Within LAK, perovskite potassium copper fluoride [I4/mcm, tetragonal] is found to have a mean atomic volume of 13.4 A^3/atom. In experiments on it, the volume is 13.48 Å³/atom (diffraction).

Within MS2, tellurium tetrachloride (TeCl$_{4}$) [C2/c, monoclinic] is found to have a unit-cell parameter a of 17.694 Å, a lattice constant b of 10.775 Å, a cell length c of 15.862 Å and a β of 116.65 degrees.

rocksalt silver bromide was studied in AM05, where its mean atomic volume equals 23.2 A^3/atom. In the lab, it shows a volume of 24.07 Å³/atom (diffraction).

Within rVV10, gillespite (FeBaSi$_{4}$O$_{10}$) is found to have a unit-cell parameter a of 7.590 Å and a cell length c of 16.264 Å. Experiment gives FeBaSi4O10 (P4/ncc) a = 7.495, c = 16.05 Å (gillespite, X-ray diffraction).

Y-124 (Y-124) was studied in optB86b-vdW, where its magnetic moment equals 0.00 μB per atom.

Within SCAN, rocksalt ytterbium arsenide is found to have a unit-cell parameter a of 5.740 Å. In the lab, it shows a = 5.698 Å (NaCl type).

cubic cobalt diselenide [Pa$\bar{3}$, cubic] was studied in rev-vdW-DF2, where its formation energy equals -0.33 eV atom⁻¹. In experiments on it, the formation enthalpy is -105.5 kJ/mol (298.15 K, selected mean of calorimetric and electrochemical cell values).

Within BLYP, O'3-sodium nickel oxide [C2/m, monoclinic] is found to have a unit-cell parameter a of 5.589 Å, a lattice constant b of 2.878 Å, a cell length c of 5.687 Å and a β of 112.10 degrees. As measured, it has a = 5.321, b = 2.844, c = 5.582 Å (powder diffraction, on the paper's own axes).

Within evGW0, Cd$_{3}$Cs$_{2}$Te$_{4}$ [Ibam, orthorhombic] (structure from r2SCAN with the rVV10 vdW correction) is found to have a calculated direct band gap of 3.11 eV. Measurements on it find a band gap of 2.45 eV (single crystal, direct, undoped).

parascandolaite (potassium magnesium fluoride) was studied in r2SCAN+rVV10, where its bulk elastic modulus equals 81 GPa. In experiments on it, the bulk modulus is 75.1 GPa (adiabatic).

Within HSE06 with spin-orbit coupling, C12A7 (Ca$_{12}$Al$_{14}$O$_{33}$) [I$\bar{4}$, tetragonal] (r2SCAN-optimized structure) is found to have a calculated direct band gap of 3.16 eV. Measurements on Ca12Al14O33 (I-43d) find an optical gap of 5.0 eV (approximate value, undoped insulating).

Within r2SCAN+D3, lithium fluoride (LiF) is found to have a unit-cell parameter a of 3.959 Å. As measured, LiF (Fm-3m) has a = 4.017 Å.

orthorhombic dimolybdenum carbide was studied in HSEsol, where its formation energy equals -0.17 eV atom⁻¹. As measured, it has a formation enthalpy of -52.3 kJ/mol (orthorhombic, 298 K).

Within r2SCAN, with HSE06's ε∞, CuB2O4 [I-42d] is found to have a static dielectric constant ε$_{0}$ of 5.9. As measured, CuB2O4 (I-42d) has a static permittivity of 5.3 (tetragonal, ceramic, 293 K, terahertz time domain spectroscopy).

Within LDA, orthopyroxene-type manganese metagermanate is found to have a mean atomic volume of 11.6 A^3/atom. As measured, it has a volume of 12.20 Å³/atom (diffraction).

Within AM05, Tb$_{3}$Fe$_{5}$O$_{12}$ garnet (remark: 4f levels left out) is found to have a calculated band gap of 0.44 eV.

Within AM05, B1 strontium oxide is found to have a ν$_{TO}$(Γ) of 194 1/cm. Measurements on it find a zone-centre TO phonon of 227 cm⁻¹.

barium yttrium tantalate (Ba$_{2}$YTaO$_{6}$) [Fm$\bar{3}$m, cubic] was studied in revPBE+D3, where its unit-cell parameter a equals 8.469 Å. As measured, it has a = 8.423 Å (powder, X-ray diffraction).

BSb [F-43m] was studied in r2SCAN+D4, where its formation energy equals 0.30 eV atom⁻¹.

Within r2SCAN+rVV10, CsCeCdSe3 [Cmcm] is found to have a cohesive energy (E$_{c}$) of 4.04 eV atom⁻¹.

Bi$_{12}$GeO$_{20}$ [I23, cubic] was studied in r2SCAN+D4, where its bulk elastic modulus equals 66 GPa. In experiments on it, the bulk modulus is 63.3 GPa.

rocksalt strontium telluride [Fm$\bar{3}$m, cubic] was studied in vdW-DF-cx, where its shear modulus (isotropic average) equals 22.2 GPa, its isotropic Young's modulus equals 55.2 GPa, its isotropic transverse contraction ratio equals 0.241, its C$_{11}$ equals 88.5 GPa, its C$_{12}$ equals 9.1 GPa and its C$_{13}$ equals 9.1 GPa.

A15 trimolybdenum silicide was studied in PBE, where its formation energy equals -0.32 eV atom⁻¹. When Mo3Si (Pm-3n) is measured, the formation enthalpy is -116.4 kJ/mol (cubic).

cyclohexasulfur (sulfur) was studied in r²SCAN, where its calculated direct band gap equals 2.43 eV.